Calculated properties

SCAN gives Rh2CuTe4 (No. 227) a DOS near E_F (about ±0.4 eV) of 0.358 states/eV per atom.

r2SCAN+D3(BJ) gives Sn2Hf2S5Se3 (No. 156) a V/N of 23.7 Å³ per atom.

MACE-MPA-0 (machine-learned potential) gives Rb4ZnCdPbSn (Cm) a ΔH_f of -0.13 eV atom⁻¹.

HSE06 hybrid DFT gives SnIn3Pd12 (No. 123) a ΔH_f of -0.63 eV atom⁻¹.

rev-vdW-DF2 gives TaBiPb2O6 (No. 12) (-3% biaxial strain in the (100) plane, other dimensions held) a computed E_g^dir of 2.221 eV.

PET-OMat-S (machine-learned potential) predicts that Ag2Mn3 (No. 139) has a ΔH_f of 0.17 eV atom⁻¹.

r2SCAN-L gives AlGaIr4Ni2 (No. 123) (remark: doubtful) a V/N of 13.4 Å³ per atom.

HSE06+D3 predicts that C16H2Br2F10N4 (No. 2) (at 6 GPa) has a first-shell C bond distance (max.) of 1.535 Å and a volume change of -20.77 %.

BLYP gives Ni3Pt4 (No. 146) (spins ferromagnetic) a DOS near E_F (about ±0.4 eV) of 1.468 states/eV per atom, a spin polarization around the Fermi energy of -42.46 % and a maximum spin magnetic moment on a single atom of 0.756 μ_B.

DFT (PBEsol) gives BiSbSeTe2 (No. 5) (at 3 GPa) a computed VBM–CBM gap of 0.00 eV.

DFT (PBEsol) predicts that Sr3Zn (P4/mmm) (+3% biaxial strain in the (001) plane, other dimensions held) has a computed VBM–CBM gap of 0.00 eV.

DFT-LDA predicts that MoNb2WAs4 (No. 25) (remark: doubtful: it includes the strain energy of another functional's geometry) has a ΔH_f of -0.38 eV atom⁻¹.

HSE06 hybrid DFT predicts that MgZn4STe4 (I-4m2) has a computed VBM–CBM gap of 2.30 eV.

optB88-vdW predicts that CuPo (F-43m) has a ΔH_f of 0.18 eV atom⁻¹.

BEEF-vdW predicts that GeSi4C (No. 156) has a V/N of 17.8 Å³ per atom.

r2SCAN meta-GGA gives YGeTaO6 (No. 102) a V/N of 11.8 Å³ per atom.

SCAN gives RuBa3Sb2O6 (No. 164) a DOS near E_F (about ±0.4 eV) of 0.289 states/eV per atom.

r2SCAN meta-GGA gives In2Ni3AgZr2 (No. 115) (+1.5% uniaxial strain along [001]) a DOS near E_F (about ±0.2 eV) of 0.635 states/eV per atom, an elastic strain energy of 0.652 meV per atom and a uniaxial tensile stress (negative in compression) of 0.943 GPa.

HSE06 hybrid DFT predicts that LaAlTiO5 (C2/c) (-1.5% biaxial strain in the (001) plane) has an average electron effective mass of 3.39 m₀.

PBEsol+DMFT predicts that Bi2TiHf3As2 (No. 164) (P-3m1 order with 50% unlike pairs) has a largest long-lived d-shell local moment in the paramagnetic state of 0.123 μ_B, a max. d-shell μ_inst of 1.663 μ_B and a mass enhancement factor of 1.080.

EAM (force field) predicts that Au3Mg (I4/mmm) (+2% uniaxial strain along [001]) has an elastic strain energy of 0.897 meV per atom and a uniaxial tensile stress (negative in compression) of 0.858 GPa.

HSE06 hybrid DFT gives La8As2Te4SeS (No. 12) a DOS near E_F (about ±0.4 eV) of 0.361 states/eV per atom.

DFT-LDA gives Kr (No. 225) (at 6 GPa) a hole conductivity effective mass (directional harmonic mean) of 0.868 m₀.

Experimentally, Se (P21/c) at ambient pressure has a volume of 28.47 Å³/atom (173 K, diffraction). optB88-vdW gives Se (No. 67) (at 4.5 GPa) a V/N of 22.8 Å³ per atom.